Simulation summary

SnSiGe₂ (space group #156), at 1.5 GPa; DFT (r2SCAN); lattice constant a: 4.077 Å; lattice constant c: 6.774 Å; density: 4.973 g/cm³; mean distance to the nearest neighbour: 2.481 Å; shortest distance from Ge to its first shell of neighbours: 2.450 Å; longest distance from Ge to its first shell of neighbours: 2.558 Å
TaV₂TiC₄ (space group #25); DFT (r2SCAN); lattice constant a: 3.026 Å; lattice constant b: 4.288 Å; lattice constant c: 6.051 Å; density: 8.010 g/cm³; mean distance to the nearest neighbour: 2.108 Å
ZnMgO₂ (space group #156), -2% biaxial strain in the (0001) plane; DFT (r2SCAN); lattice constant a: 3.194 Å; lattice constant c: 10.50 Å; density: 4.357 g/cm³; mean distance to the nearest neighbour: 1.956 Å; shortest distance from O to its first shell of neighbours: 1.943 Å; longest distance from O to its first shell of neighbours: 1.977 Å
SnCu₂Sb (space group #187); DFT (r2SCAN); lattice constant a: 4.169 Å; lattice constant c: 5.048 Å; density: 8.033 g/cm³; mean distance to the nearest neighbour: 2.618 Å; mean distance from Cu to its 8 nearest neighbours: 2.669 Å
WMo3S8 (space group P-6m2); r²SCAN+D3(BJ); lattice constant a: 3.168 Å; lattice constant c: 24.73 Å; density: 5.625 g/cm³; mean distance to the nearest neighbour: 2.401 Å; shortest distance from S to its first shell of neighbours: 2.400 Å; longest distance from S to its first shell of neighbours: 2.404 Å
CsH₂I (space group #59); DFT (r2SCAN); lattice constant a: 5.500 Å; lattice constant b: 5.694 Å; lattice constant c: 8.097 Å; density: 3.429 g/cm³; mean distance to the nearest neighbour: 1.979 Å
Ba3Sr3S2Se4 (space group C2); DFT (r2SCAN); lattice constant a: 7.823 Å; lattice constant b: 13.57 Å; lattice constant c: 7.820 Å; density: 4.478 g/cm³; mean distance to the nearest neighbour: 3.139 Å; β of the conventional cell: 109.5 °
CaV₂O₆ (calcium metavanadate) (space group #12); DFT (r2SCAN) (remark: doubtful: two programs disagree under PBEsol); lattice constant a: 10.12 Å [measured: a = 10.063, b = 3.674, c = 7.04 Å (powder, synchrotron X-ray diffraction, on the paper's own axes)]
Sr3Ca3GeO8 (space group C2/m), -3% biaxial strain in the (001) plane; DFT (r2SCAN); lattice constant a: 9.411 Å; lattice constant b: 9.429 Å; lattice constant c: 6.773 Å; density: 4.395 g/cm³; mean distance to the nearest neighbour: 2.168 Å; shortest distance from Ca to its first shell of neighbours: 2.298 Å
CuTi₂Ge (space group #123), +1% biaxial strain in the (001) plane; DFT (r2SCAN); lattice constant a: 3.978 Å; lattice constant c: 3.738 Å; density: 6.508 g/cm³; mean distance to the nearest neighbour: 2.730 Å; shortest distance from Ti to its first shell of neighbours: 2.730 Å; longest distance from Ti to its first shell of neighbours: 2.813 Å
Y₂Ge₂O₇ (yttrium pyrogermanate) (space group #12), +1% biaxial strain in the (001) plane; hybrid DFT (HSE06); lattice constant a: 7.044 Å; lattice constant b: 9.250 Å; lattice constant c: 4.913 Å; density: 4.625 g/cm³; mean distance to the nearest neighbour: 1.840 Å; shortest distance from Ge to its first shell of neighbours: 1.746 Å
Mo₇Ti (space group #123), -3% biaxial strain in the (001) plane; DFT (r2SCAN); lattice constant a: 4.315 Å; lattice constant c: 6.446 Å; density: 9.957 g/cm³; mean distance to the nearest neighbour: 2.690 Å; shortest distance from Mo to its first shell of neighbours: 2.688 Å; longest distance from Mo to its first shell of neighbours: 2.698 Å
Ga₄Ti₂Lu (space group #139), +3.6% uniaxial strain along [001]; DFT (r2SCAN); lattice constant a: 6.592 Å; lattice constant c: 5.638 Å; density: 7.451 g/cm³; mean distance to the nearest neighbour: 2.674 Å; shortest distance from Ga to its first shell of neighbours: 2.586 Å; longest distance from Ga to its first shell of neighbours: 2.992 Å [measured: unstrained Ga4Ti2Lu (YbMo2Al4 type, I4/mmm): a = 6.662, c = 5.484 Å]
CaBaF₂ (space group #166); DFT (r2SCAN); lattice constant a: 4.392 Å; lattice constant c: 18.90 Å; density: 3.397 g/cm³; mean distance to the nearest neighbour: 2.358 Å; shortest distance from Ca to its first shell of neighbours: 2.247 Å; longest distance from Ca to its first shell of neighbours: 2.247 Å
Pt₅Mo (space group #10); DFT (r2SCAN); lattice constant a: 3.912 Å; lattice constant b: 3.959 Å; lattice constant c: 6.228 Å; density: 19.43 g/cm³; mean distance to the nearest neighbour: 2.728 Å; mean distance from Mo to its 12 nearest neighbours: 2.754 Å
Mg2CdTeO6 (space group R3); DFT (r2SCAN); lattice constant a: 5.274 Å; lattice constant c: 14.27 Å; density: 5.573 g/cm³; mean distance to the nearest neighbour: 1.983 Å